- 1T-platinum disulfide in P$\bar{3}$m1: GGA-PBEsol volume 17.6 Å³/atom; vs expt.: volume = 18.26 Å³/atom (diffraction)
- lacunar spinel GaV$_4$Se$_8$ in F$\bar{4}$3m: vdW-DF2 spin moment at the V site 1.23 μB
- NdGaO3 in Pnma: PBE+D3 volume 11.8 Å³/atom; vs expt.: volume = 11.44 Å³/atom (diffraction)
- Co$_2$MnGe (cobalt manganese germanide) in Fm$\bar{3}$m: r²SCAN volume 11.5 Å³/atom
- α-beryllium hydride: vdW-DF2 bulk elastic modulus 24 GPa
- Tl3AsS4 in Pnma, on the r2SCAN+rVV10 structure: G0W0 from r2SCAN theoretical direct band gap 2.63 eV; vs expt.: band gap = 1.8 eV
- inverse spinel copper ferrite in Imma: r2SCAN+U unit-cell parameter a 5.825 Å, lattice constant b 5.767 Å, unit-cell edge length c 8.846 Å
- rock-salt strontium selenide in Fm$\bar{3}$m: PBE0 bulk elastic modulus 44 GPa; vs expt.: bulk modulus = 43 GPa (NaCl type, mean cation polyhedral modulus, equals crystal's by symmetry)
- skutterudite cobalt triarsenide in Im$\bar{3}$: revTPSS G$_{iso}$ 91.3 GPa, tensile modulus (isotropic) 220 GPa, Poisson coefficient ν in the isotropic approximation 0.202, C$_{11}$ 266 GPa, C$_{12}$ 51.5 GPa, C$_{13}$ 51.5 GPa
- orthoferrite YFeO$_3$: PBE0 theoretical energy gap 4.41 eV; vs expt.: band gap = 2.6 eV (n-type)
- Rh-Fe-Sn compound Rh$_2$FeSn in I4/mmm: vdW-DF-cx volume 14.7 Å³/atom
- Sr$_2$Bi$_2$O$_5$ (strontium bismuth oxide) in Pnma: vdW-DF-cx volume 18.6 Å³/atom
- Li$_2$In$_2$SiS$_6$ in Cc: GGA-PBE E$_f$ -0.87 eV/atom
- Mo2BC in Cmcm: optB86b-vdW unit-cell parameter a 3.095 Å, lattice constant b 17.454 Å, unit-cell edge length c 3.064 Å
- Ba2CuTeO6 in C2/m: PBE0 theoretical direct band gap 4.39 eV
- forsterite (magnesium orthosilicate): BEEF-vdW G$_{iso}$ 75.2 GPa, tensile modulus (isotropic) 185 GPa, Poisson coefficient ν in the isotropic approximation 0.232, C$_{11}$ 181 GPa, C$_{12}$ 61.6 GPa, C$_{13}$ 57.9 GPa; vs expt.: shear modulus = 81.1 GPa (forsterite (olivine), single crystal, 298 K, isotropic average), Young's modulus = 198 GPa (296 K, from the bulk modulus and Poisson's ratio measured by Chung), Poisson's ratio = 0.239 (orthorhombic, polycrystal, 293 K)
- hexagonal P4O10 in R3c: HSE (remark: it relaxed far from the starting structure) unit-cell parameter a 11.311 Å, unit-cell edge length c 13.858 Å; vs expt.: a = 10.29, c = 13.35 Å
- cubic perovskite rubidium manganese fluoride: PBE0 (remark: of the electrons alone, at long wavelengths) refr. index 1.50, birefringence magnitude 0.000; vs expt.: refractive index = 1.483
- GdB6 in Pm-3m: AM05 C$_{33}$ 477 GPa, C$_{44}$ 48.9 GPa, C$_{66}$ 48.9 GPa; vs expt.: C44 = 42 GPa (single crystal, 200 K, ultrasonic)
- Rb$_2$In$_2$(Te$_4$O$_{10}$)(TeO$_3$)$_2$ in P$\bar{1}$: PBE+D3 E$_f$ -1.31 eV/atom
- lutetium manganite (LuMnO$_3$) in P6$_3$cm: optB88-vdW volume 12.0 Å³/atom; vs expt.: volume = 11.96 Å³/atom (293 K, diffraction)
- zero-dimensional perovskite Cs4PbBr6 in R-3c: r²SCAN binding energy per atom relative to free atoms 3.03 eV/atom
- chalcopyrite copper indium telluride: optB86b-vdW E$_f$ -0.21 eV/atom; vs expt.: formation enthalpy = -107.1 kJ/mol
- zinc-blende silicon carbide: OFR2 transverse optical phonon frequency at the Γ point 785 cm⁻¹; vs expt.: zone-centre TO phonon = 796 cm⁻¹ (3C, bulk value)
- Cs$_2$PdSe$_8$ (cesium palladium selenide) in I4$_1$/acd: SCAN unit-cell parameter a 15.136 Å, unit-cell edge length c 13.077 Å
- scheelite-type lead tungstate: PBE+D3 (remark: D3 may have made this false) ε$_s$ 23.2; vs expt.: static permittivity = 21.4 (ceramic, microwave frequency)
- Cs2HfF6 in P-3m1: RPBE (remark: without LO-TO splitting) highest optical phonon frequency at Γ 539 cm⁻¹
- Ni2Si in Pnma: revTPSS bulk elastic modulus 231 GPa; vs expt.: bulk modulus = 147 GPa (Pbnm, third-order Birch-Murnaghan fit to 75 GPa, X-ray diffraction)
- beta-barium orthotitanate: MS2 unit-cell parameter a 6.137 Å, lattice constant b 7.670 Å, unit-cell edge length c 11.850 Å, unit-cell angle β 117.42 degrees
- PbCl2-type stannous chloride: optB86b-vdW unit-cell parameter a 7.712 Å, lattice constant b 4.375 Å, unit-cell edge length c 9.203 Å; vs expt.: a = 7.793, b = 4.43, c = 9.207 Å (diffraction, on the paper's own axes)
- CTGS (Ca$_3$Ga$_3$TaSi$_2$O$_{14}$) in P321: r2SCAN, corrected for spin-orbit coupling theoretical direct band gap 4.83 eV
- rubidium metaborate (RbBO$_2$) in R$\bar{3}$c: PET-MAD (a learned potential that was trained on r2SCAN), at its own relaxed structure and not DFT's volume 16.1 Å³/atom; vs expt.: volume = 16.12 Å³/atom (293 K, diffraction)